{"formula": "Bi₂Cl₂I₃Br", "sg": "P1", "xc": "PBE0-1/3", "calculated smallest direct gap [eV]": 4.346}
{"formula": "NaLiTeO4", "sg": "I-4", "case": "+2.4% uniaxial strain along [110], other dimensions held", "xc": "B3LYP", "calculated smallest direct gap [eV]": 5.044, "energy relative to the unstrained cell [meV/atom]": 1.329, "uniaxial stress, positive in tension [GPa]": 1.040}
{"formula": "Ga₂InBAs₃P", "sg": "Cm", "xc": "HISS", "calculated smallest direct gap [eV]": 1.079}
{"formula": "Ga3AlAsSb3", "sg": "Pmm2", "xc": "r2SCAN meta-GGA", "calculated smallest direct gap [eV]": 0.640}
{"formula": "TlLaSSe", "sg": "P6̄m2", "case": "lattice parameters set to YTlSSe values", "xc": "MS-PBEl", "calculated smallest direct gap [eV]": 2.359}
{"formula": "elpasolite BiAgCs₂Br₆", "xc": "HSEsol", "calculated smallest direct gap [eV]": 3.156, "expt.": "BiAgCs2Br6 (Fm-3m): smallest direct gap 2.5 eV (film, optical absorption)"}
{"formula": "Y₄S₂TeSeH₄", "sg": "C2/m", "case": "lattice parameters set to La₄S₂TeSeH₄ values", "xc": "HSE06 hybrid DFT", "calculated smallest direct gap [eV]": 2.511}
{"formula": "Rb2PbSb2", "sg": "Ibam", "case": "on the lattice of Cs2PbSb2", "xc": "DFT (PBEsol)", "calculated smallest direct gap [eV]": 0.284}
{"formula": "GaInTe₂", "sg": "P3m1", "case": "+2.4% equibiaxial strain in (0001)", "xc": "HSE06+D3(BJ)", "calculated smallest direct gap [eV]": 0.401, "energy relative to the unstrained cell [meV/atom]": 8.916, "mean in-plane stress, positive in tension [GPa]": 1.868}
{"formula": "AuPS₂", "sg": "Pm", "case": "-1% equibiaxial strain in (100)", "xc": "HSE06+D3", "calculated smallest direct gap [eV]": 1.781, "energy relative to the unstrained cell [meV/atom]": 1.876, "mean in-plane stress, positive in tension [GPa]": -1.285}
{"formula": "Zr₃SSe₅", "sg": "P3m1", "case": "(0001) biaxial strain, ε∥ = +2%, ε⊥ = 0", "xc": "GFN1-xTB (tight binding)", "remark": "doubtful: it relaxed to a cell whose proportions differ from the given one's by over 8%", "calculated smallest direct gap [eV]": 0.062}
{"formula": "GaNbO4", "sg": "C2/m", "xc": "M06", "calculated smallest direct gap [eV]": 6.279}
{"formula": "Cu₂BaGeS₃Se", "sg": "P1", "xc": "HSE06 hybrid DFT", "calculated smallest direct gap [eV]": 1.892}
{"formula": "ZrHfPb₂O₆", "sg": "Imm2", "xc": "HSE06 hybrid DFT", "calculated smallest direct gap [eV]": 3.212}
{"formula": "CdCa₂O₃", "sg": "Immm", "xc": "r2SCAN meta-GGA", "calculated smallest direct gap [eV]": 3.211}
{"formula": "kesterite SnZnAg₂Te₄", "xc": "DFT-LDA", "remark": "doubtful: the gap is so narrow that the bands may be crossed or inverted", "calculated smallest direct gap [eV]": 0.030}
{"formula": "SO₃", "sg": "P2₁/c", "xc": "rVV10", "calculated smallest direct gap [eV]": 4.834}
{"formula": "PtLiRbF₆", "sg": "P312", "xc": "HSE06 hybrid DFT", "calculated smallest direct gap [eV]": 5.173}
{"formula": "ZnMg₃O₄", "sg": "C2/m", "case": "+1.5% equibiaxial strain in (100)", "xc": "DFT-LDA", "calculated smallest direct gap [eV]": 3.556}
{"formula": "ZnPb₃Se₂Te₂", "sg": "Amm2", "xc": "HISS", "calculated smallest direct gap [eV]": 1.132, "hole mass (harmonic mean over directions) [m_e]": 0.573}
{"formula": "SnTiS₄", "sg": "P3m1", "case": "-1% equibiaxial strain in (0001)", "xc": "HLE16", "calculated smallest direct gap [eV]": 0.589}
{"formula": "Ga₃AlBa₄O₁₀", "sg": "Fmm2", "xc": "DD-RSH-CAM", "calculated smallest direct gap [eV]": 4.042}
{"formula": "Li₃AsO₄", "sg": "I4̄2m", "xc": "HSE06 hybrid DFT", "calculated smallest direct gap [eV]": 6.713, "shear modulus (Hill average) [GPa]": 41.71, "Young's modulus (Hill average) [GPa]": 104.8, "elastic constant C11 [GPa]": 105.6, "elastic constant C12 [GPa]": 49.74, "elastic constant C13 [GPa]": 57.86}
{"formula": "SnZnAs₂", "sg": "P4̄m2", "case": "lattice parameters set to ZnSnP₂ values", "xc": "HSE06 hybrid DFT", "calculated smallest direct gap [eV]": 1.034, "expt.": "unstrained SnZnAs2 (I-42d): band gap 0.7 eV"}
{"formula": "Sc₂Sr₃O₅S", "sg": "P4/mmm", "case": "(001) biaxial strain, ε∥ = +2.25%, ε⊥ = 0", "xc": "HSE06 hybrid DFT", "calculated smallest direct gap [eV]": 4.418}
{"formula": "Rb2NaInI4", "sg": "P2/m", "case": "-1.5% biaxial strain in the (100) plane", "xc": "TASK", "calculated smallest direct gap [eV]": 4.530}
{"formula": "alpha-V₂O₅", "sg": "Pmmn", "case": "sheared by +0.75% between the [010] and [100] axes", "xc": "revM11", "calculated smallest direct gap [eV]": 9.621, "expt.": "unstrained V2O5 (Pmmn): smallest direct gap 2.3 eV (powder, diffuse reflectance)"}
{"formula": "Ga₂SrO₄", "sg": "Pnma", "xc": "RS-DDH", "calculated smallest direct gap [eV]": 5.444}
{"formula": "SbSeCl", "sg": "P3m1", "xc": "rev-vdW-DF2", "calculated smallest direct gap [eV]": 0.843}
{"formula": "wurtzite AlP", "case": "+1% equibiaxial strain in (0001)", "xc": "TASK", "calculated smallest direct gap [eV]": 3.631, "expt.": "unstrained AlP (F-43m): smallest direct gap 3.6 eV (298 K)"}
{"formula": "Cd₂Pb₄S₃Se₃", "sg": "C2/m", "case": "+2.25% strain applied along the [010] axis", "xc": "GLLB-SC", "calculated smallest direct gap [eV]": 1.067}
{"formula": "AlGa₄P₄As", "sg": "Imm2", "case": "+1.6% equibiaxial strain in (010)", "xc": "r2SCAN meta-GGA", "calculated smallest direct gap [eV]": 1.623}